Cs2SnGeBr6 in P4/mmm (1/1 superlattice) was studied in LAK, where its reciprocal of the direction-averaged inverse hole effective mass equals 0.058 m0.
Within PET-OMat-S (machine-learned potential), Ru2Co3Ni3 in P-4m2 is found to have a mean atomic volume of 12 Å³ per atom.
Within DFT (r2SCAN), W2HfTiO8 in Pmmm (1/1 superlattice) is found to have a density of states N(E) averaged over approximately E_F ± 0.4 eV of 0.589 states/eV per atom.
Within WC, HfZrV4 in F-43m (1/1 superlattice) is found to have a density of states N(E) averaged over approximately E_F ± 0.4 eV of 1.989 states/eV per atom.
Within PBE+D3(BJ), a 2D sheet of SiTe2 (bilayer, 180° twist, Te on top of Te) is found to have a vacuum work function of 4.7 eV.
Y2Fe2CuNi6Pt in P-6m2 (1/1 superlattice) was studied in DFT (r2SCAN) (remark: doubtful: it includes the strain energy of another functional's geometry), where its formation energy per atom equals -0.3 eV atom⁻¹.
NiB in Pnma was studied in revPBE, where its calculated bandgap equals 0.0 eV. Experimentally, NiB (Cmcm) has a band gap of 0 eV (metallic, no gap).
A sheet of GaSe was studied in r2SCAN+D4, where its calculated bandgap equals 2.5 eV.
MoWB8 in Pmmm (1/1 superlattice) was studied in DFT (PBE) (remark: doubtful: it includes the strain energy of another functional's geometry), where its formation energy per atom equals -0.1 eV atom⁻¹.
MoWO6 in Fm-3m (1/1 superlattice) was studied in revPBE, where its mean atomic volume equals 14 Å³ per atom.
Within PET-OMAD-S (machine-learned potential), GaP is found to have a mean atomic volume of 20 Å³ per atom. When it is measured, the volume is 20.24 Å³/atom (diffraction).
A 2D sheet of BiSbSeTe2 (parallel bilayer, Te-on-Te stacking) was studied in DFT-LDA, where its E_vac − E_VBM equals 5.2 eV.
SrCaH4 in P4/nmm (2 + 2 superlattice) was studied in DFT (PBE), where its reciprocal of the direction-averaged inverse hole effective mass equals 0.308 m0, its G_VRH equals 27.83 GPa, its Hill-averaged Young's modulus equals 67.34 GPa, its Poisson's ratio (Voigt–Reuss–Hill average) equals 0.210, its v_L (polycrystal) equals 5.631 km/s and its polycrystalline shear wave velocity equals 3.412 km/s.
1T-NiTe2 in P-3m1 was studied in AM05, where its mean atomic volume equals 22 Å³ per atom. In experiments on it, the volume is 22.94 Å³/atom (diffraction).
Within PBE+D3(BJ), a 2D sheet of SnZnTe2 (bilayer, 180° twist, Te on top of Te) (remark: doubtful) is found to have an E_vac − E_VBM of 5.6 eV.
Ni2PtSi in Pmm2 was studied in PW91, where its calculated bandgap equals 0.0 eV.
Within DFT (PBE), Mg2Zn2S3Te in Pmm2 is found to have an effective mass of electrons of 0.19 m0.
BaAl2Ga2 in Cmm2 (2/2 superlattice) was studied in DFT (PBEsol), where its calculated bandgap equals 0.0 eV.
A 2D sheet of CoTe2 (bilayer, one layer rotated by 180°, Te directly above Co) was studied in DFT (PBEsol), where its vacuum work function equals 4.9 eV.
HfMoV2O8 in C222 (2/2 superlattice) was studied in DFT (PBEsol), where its formation energy per atom equals -2.5 eV atom⁻¹.
Within PBE+D3(BJ), BaCaAl4Pb2Si2 in P3m1 (1/1 superlattice) (remark: doubtful: it includes the strain energy of another functional's geometry) is found to have a formation energy per atom of -0.1 eV atom⁻¹.
Within DFT (PBEsol), HfZrTi2Si2Ge2 in Pm (1/1 superlattice) is found to have a formation energy per atom of -0.8 eV atom⁻¹.
A 2D sheet of NbS2 (bilayer, one layer rotated by 180°, S directly above Nb) was studied in DFT-LDA, where its density of states N(E) averaged over approximately E_F ± 0.2 eV equals 0.848 states/eV per atom.
Within DFT (PBE), TaNb3C4 in Pmm2 is found to have a density of states N(E) averaged over approximately E_F ± 0.4 eV of 0.455 states/eV per atom.
CoPt in P4/nmm (4 + 4 superlattice) was studied in DFT (PBE), where its net spin moment equals 1.0 μB per atom. Experiment gives CoPt (L1_0, P4/mmm) a saturation moment per atom of 0.95 μB (sample only partially ordered, neutron diffraction).
A 2D sheet of ZrS2 (bilayer, 180° twist, S on top of S) was studied in DFT-LDA, where its calculated E_g (direct) equals 1.504 eV.
Within r2SCAN+rVV10, FeCoNi in I4mm (remark: doubtful: it includes the strain energy of another functional's geometry) is found to have a formation energy per atom of 0.0 eV atom⁻¹.
Y4SbBi3 in Pm-3m was studied in rVV10 (remark: doubtful: it includes the strain energy of another functional's geometry), where its formation energy per atom equals -1.0 eV atom⁻¹.
Within DFT (PBE), Ta2HfNbV2C4 in Pc (2/2 superlattice) is found to have a formation energy per atom of -0.6 eV atom⁻¹.
ZnCdHg4S2Te4 in P3m1 (1/1 superlattice) was studied in DFT (PBE), where its mean atomic volume equals 32 Å³ per atom.
Within PET-OMAD-S (machine-learned potential), TaNbSb4 in P2/m (1 + 1 superlattice) is found to have an incompressibility of 105 GPa.
Within PET-OMat-S (machine-learned potential), CoRhNi2Cu2 in P3m1 (1/1 superlattice) is found to have an elastic modulus C44 of 66.77 GPa, a Poisson's ratio (Voigt–Reuss–Hill average) of 0.309, a v_L (polycrystal) of 5.497 km/s, a polycrystalline shear wave velocity of 2.891 km/s and a Debye temperature (elastic) of 422.1 K.